Simulation summary

crystal  symmetry  system  observed  method  volume [Å^3/atom]
Rb3ZnF6  P-1  -  -  PET-MAD-S 1.6 (machine-learned potential)  18.1
chalcopyrite CdSnAs2  I-42d  -  -  DFT (LDA)  27.1
ZrSi  F$\bar{4}$3m, #216  -  ZrSi (Cmcm): volume 17.49 Å³/atom (diffraction)  DFT-PBEsol  27.2
Hf4Ni4AlGaSb2  I-4  -  -  DFT-PBEsol  17.5
Li$_{2}$GeTe$_{3}$  Imm2, #44  -  -  DFT-HSE06  30.2
GaMnInF$_{6}$  P312, #149  (0001) in-plane biaxial strain of -1.5%  -  DFT-r2SCAN  16.3
InHBr$_{2}$  P6$_{3}$/mmc, #194  -  -  r²SCAN+rVV10  20.9
AlCuCa  P$\bar{6}$2m, #189  -  -  DFT-PBEsol  19.3
ordered In$_{0.75}$Ga$_{0.25}$Se$_{0.75}$S$_{0.25}$  Cm, #8  under uniaxial strain of +0.5% in the [001] direction  -  DFT (LDA)  26.3
Hg$_{2}$Ca$_{3}$P$_{4}$  C2/m, #12  -  -  HSE12s+SOC  22.2
Zn2STe  R3m  -  -  DFT-HSE06  24.3
BiCaSrSbO$_{6}$  R3, #146  -  -  r²SCAN+D4  14.3
InAl2N3  P3m1  -1% uniaxial strain along [0001]  -  DFT-r2SCAN  12.0
ordered BeSn$_{0.5}$Si$_{0.5}$P$_{2}$  I$\bar{4}$, #82  (001) in-plane biaxial strain of +2%  -  optB86b-vdW  18.7
Rh2AlB2  I4/mmm  -  -  r²SCAN+D3(BJ)-ATM  10.9
AlCuRh$_{2}$  Fm$\bar{3}$m, #225  -  -  HISS  12.8
TaSi$_{5}$C$_{4}$Ge$_{2}$  P3m1, #156  -  -  DFT-PBEsol  13.4
ZnTi$_{2}$La  P4mm, #99  -  -  DFT-r2SCAN  20.8
Zn$_{2}$Cd$_{4}$Se$_{5}$Te  P3m1, #156  -  -  DFT-r2SCAN  27.8
Al$_{2}$GaIn$_{3}$N$_{6}$  P3m1, #156  (0001) in-plane biaxial strain of +2.4%  -  optPBE-vdW  14.0
GaSc$_{2}$P  Cmcm, #63  (001) in-plane biaxial strain of +1%  -  DFT-r2SCAN  19.7
Pb$_{6}$S$_{5}$Se  C2/m, #12  -  -  DFT-PBEsol  26.2
Sr2ScSbO6  I4/m  +1.6% biaxial strain in the (110) plane  -  DFT-PBEsol  13.2
gahnite (Al$_{2}$ZnO$_{4}$)  -  (110) in-plane biaxial strain of -1%  unstrained Al2ZnO4 (Fd-3m): volume 9.44 Å³/atom (diffraction)  rigid-ion Morse (force field)  9.2